When Cu3Mg(OH)6Cl2 (P-3m1) is calculated with r2SCAN meta-GGA, the spin magnetic moment of Cu is 0.69 μ_B.
When rock-salt CoO (Fm-3m) is calculated with DFT-LDA, the formation energy is -0.80 eV/atom. Measurements on it find a formation enthalpy of -237.9 kJ/mol.
When rubidium titanyl arsenate (Pna21, No. 33) is calculated with r²SCANh, the lattice parameter a is 13.238 angstrom, the b is 6.678 angstrom and the c-axis lattice parameter is 10.735 angstrom. Experiment gives RbTiO(AsO4) (Pna21) a = 13.26, b = 6.677, c = 10.766 Å (295 K, diffraction, on the paper's own axes).
We ran r²SCANh on gamma′-tetrairon nitride (Pm-3m, No. 221) and found that its spin magnetic moment of Fe is 3.21 μ_B. Experimentally, it has an ordered moment of 2.01 μB (γ', for Fe, Fe(II) face-centre site, neutron or hyperfine field).
We ran r²SCAN+rVV10 on α-germanium selenide and found that its electronic part of the relative permittivity (εel) is 12.8.
We ran revTPSS on cadmium oxide (Fm-3m, No. 225) (remark: the same as without the splitting, since it is a metal in revTPSS) and found that its highest Γ phonon frequency (with NAC) is 268 cm⁻¹. Measurements on it find a zone-centre LO phonon of 65.5 meV.
We ran TASK on MnGeP2 (I-42d) (on the r2SCAN structure) and found that its theoretical smallest valence-to-conduction band separation at the same k-point is 2.02 eV.
We ran LAK on hcp terbium (P63/mmc, No. 194) and found that its isotropic modulus of rigidity is 28.5 GPa, its E (polycrystalline average) is 69.6 GPa, its isotropic Poisson ratio ν is 0.220, its c11 is 82.3 GPa, its c12 is 26.6 GPa and its c13 is 18.7 GPa. In experiments on Tb (P63/mmc), the shear modulus is 22.9 GPa (hcp), the Young's modulus is 57.1 GPa (hcp), the Poisson's ratio is 0.261 (polycrystal, 295 K), the C11 is 67.88 GPa (α, hcp, single crystal, 300 K, adiabatic), the C12 is 24.98 GPa (α, close-packed hexagonal, single crystal, 300 K) and the C13 is 21.8 GPa (hexagonal, single crystal, 298 K).
We ran revPBE+D3 on CuH (P63mc) and found that its atomic volume is 7.4 Å³/atom. Experimentally, it has a volume of 8.36 Å³/atom (diffraction).
When α-cesium lead chloride is calculated with r²SCAN, corrected for spin-orbit coupling, the formation energy is -1.71 eV/atom.
When rock-salt strontium sulfide is calculated with B3LYP, the theoretical smallest valence-to-conduction band separation at the same k-point is 4.50 eV. In experiments on it, the smallest direct gap is 4.83 eV (NaCl structure, 2 K, at X).
When chromium (Im-3m, No. 229) is calculated with optB88-vdW, the vL is 7.00 km/s, the transverse sound velocity vt is 4.09 km/s and the Debye temperature is 588 K. In the lab, it shows a longitudinal speed of sound of 6.61 km/s (at 293 K), a transverse speed of sound of 4.005 km/s (polycrystal, 293 K) and a Debye temperature of 630 K (bcc).
When Sr-122 (I4/mmm, No. 139) is calculated with optB88-vdW, the formation energy is -0.60 eV/atom.
We ran r²SCAN, harmonic on wulfenite (lead molybdate) (remark: without LO-TO splitting) and found that its highest-frequency Γ mode without LO–TO splitting is 884 cm⁻¹. Experimentally, it has a highest zone-centre phonon of 866 cm⁻¹ (powder, Raman).
We ran rVV10 on inverse Heusler Fe2CoGa and found that its atomic volume is 11.9 Å³/atom. In experiments on Fe2CoGa (Fm-3m), the volume is 11.99 Å³/atom (diffraction).
We ran vdW-DF3-opt2 on omeiite (OsAs2) and found that its lattice parameter a is 5.449 angstrom, its b is 6.227 angstrom and its c-axis lattice parameter is 3.036 angstrom. Measurements on it find a = 5.406, b = 6.175, c = 2.994 Å (298 K, diffraction, on the paper's own axes).